Al4 S3 Te3 [No. 8] was studied in r2SCAN+rVV10, where its volume per atom equals 27.5 Å³/atom. Within r²SCAN, L12 ZrAl3 is found to have a formation energy of -0.50 eV/atom. In experiments on ZrAl3 (I4/mmm), the formation enthalpy is -206 kJ/mol (at 298 K, by solution calorimetry).